First-principles data

## chalcopyrite cadmium silicon phosphide, (110) face, atoms: as cut
r²SCAN+rVV10 results
semilocal ionization energy: 5.48 eV
semilocal EA: 3.95 eV

## CdHg2Te2S (space group Cmc2_1, #36)
HSE06 results
calculated minimum direct band gap: 0.66 eV
calculated E_gap with SO coupling: 0.46 eV

## ordered Ga0.5Al0.5Sb (space group P-4m2, #115), (100) face
r²SCAN+rVV10 results
surface energy: 0.7 J m⁻²

## copper gallium diselenide (CuGaSe2) (space group P-4m2, #115)
r²SCAN+rVV10 results
calculated minimum direct band gap: 0.26 eV
calculated E_gap with SO coupling: 0.21 eV
experiment: CuGaSe2 (I-42d): band gap 1.7 eV (experimental value quoted from Samanta); CuGaSe2 (chalcopyrite, I-42d): band gap 1.63 eV (298 K)

## CsCl-type GaRu
r²SCAN+rVV10 results
mass per unit volume: 10.61 g/cm3
cohesive energy: 5.20 eV/atom
DOS at the Fermi level: 0.864 per eV per atom

## rubidium tellurite (Rb2TeO3) (space group P-3, #147)
HSE06 results
formation enthalpy: -1.5 eV/atom

## lithium copper ruthenium oxide LiCu3Ru2O6 (space group C2/m, #12), (100) face
r²SCAN results
surface energy: 1.1 J m⁻²

## ZrZn intermetallic (space group Pm-3m, #221), (110) face
r²SCAN results
remark: on (110), N next to Zr, H to Zn and Zr
final-state energy for NH3 dissociation onto adjacent sites (r2SCAN): -2.67 eV

## ordered CdTe0.8S0.2 (space group R3m, #160)
r²SCAN results
V/N: 33 Å³ per atom

## ordered Ga0.875Al0.125P (space group F-43m, #216), point defect Be(Ga)
a hydrogen-like model (on r²SCAN's band mass) results
remark: a hydrogen-like estimate
acceptor charge transition level referenced to the VBM: 0.07 eV
deepest defect level measured from the nearest band edge: 0.07 eV

## LaMg3Ag2 intermetallic (space group P6/mmm, #191), (10-10) face
the study of a molecule's splitting in DFT (r²SCAN, on a path from the gas that only a learned potential relaxed) results
remark: on the LaMg side of (10−10)
dissociative adsorption barrier of gas-phase H2 (r2SCAN): 0 eV

## Mn3CoSi4 (space group R3), compare: elements
RPBE results
RPBE equilibrium volume: 11.55 Å³ per atom
RPBE formation energy: -0.433 eV/atom
maximum atomic moment m_max at the RPBE level: 0.71 μB

## niobium beryllium boride Nb3Be2B4 (space group Cmmm, #65), (010) face
r²SCAN results
WF: 4.7 eV

## CdBeGe2P4 (space group I-4, #82)
G0W0 with spin-orbit coupling results
calculated band gap: 1.8 eV

## Ca3Ga2Ge4O14 (space group C2)
r²SCAN results
calculated band gap: 4.0 eV

## silver zinc gallium selenide AgZnGaSe3 (space group I-42d, #122)
HSE06+D3 results
V/N: 23 Å³ per atom